DFT results

fcc copper was studied in RPBE, where its bulk modulus B0 equals 125 GPa. Experiment gives it a bulk modulus of 138 GPa (293 K).
Within hybrid DFT (HSE06), delta-aluminium oxyhydroxide [Pmn2_1] is found to have a bulk modulus B0 of 168 GPa. As measured, it has a bulk modulus of 162.9 GPa (single crystal, Brillouin scattering).